Benchmark for UB12 (Fm-3m)

Density: calculated: r²SCAN+rVV10 5.93 g/cm³; PBE 5.91 g/cm³; r²SCAN 5.91 g/cm³ | measured: 5.825 g/cm³ (ZrB12 type, X-ray); 5.82 g/cm³ (face-centered cubic, X-ray density); 5.85 g/cm³ (cubic, theoretical density)
Formation energy: calculated: PBE -0.273 eV/atom; r²SCAN+D3(BJ) -0.283 eV/atom; r²SCAN -0.279 eV/atom; PBEsol+SOC -0.279 eV/atom; PET-OMat-S (machine-learned potential) -0.262 eV/atom; HSE06 -0.287 eV/atom; r²SCAN-L -0.282 eV/atom; r²SCAN+rVV10 -0.28 eV/atom; PBEsol -0.268 eV/atom; SevenNet-0 (machine-learned potential) -0.296 eV/atom | measured: -433.2 kJ/mol, or -0.3454 eV/atom (formation enthalpy, 298 K)
Bulk modulus: calculated: r²SCAN 234 GPa; r²SCAN+rVV10 234 GPa | measured: 249 GPa
Debye temperature: calculated: r²SCAN 1029 K | measured: 740 K (diffraction, x-ray)
Volume: calculated: r²SCAN 7.95 Å³/atom; PBEsol+SOC 7.829 Å³/atom; PET-OMat-S (machine-learned potential) 7.939 Å³/atom; PBE 7.94 Å³/atom; SevenNet-0 (machine-learned potential) 7.956 Å³/atom; r²SCAN+D3(BJ) 7.838 Å³/atom; r²SCAN-L 7.946 Å³/atom; PBEsol 7.818 Å³/atom; r²SCAN+rVV10 7.895 Å³/atom; HSE06 7.788 Å³/atom | measured: 8.01 Å³/atom (diffraction)
Lattice constant a: calculated: r²SCAN 7.44 Å | measured: 7.473 Å (UB12 type, X-ray diffraction); 7.477 Å (face-centered cubic); 7.47 Å (D2f)
Band gap: calculated: r²SCAN+D3(BJ) 0.00 eV; r²SCAN 0.00 eV; r²SCAN+rVV10 0.00 eV; HISS 0.00 eV; PBEsol 0.00 eV; rVV10 0.00 eV; MS-PBEl 0.00 eV; HSE06 0.00 eV; r²SCAN-L 0.00 eV; PBE 0.00 eV; PBEsol+SOC 0.00 eV | measured: 0 eV (a metal, no gap)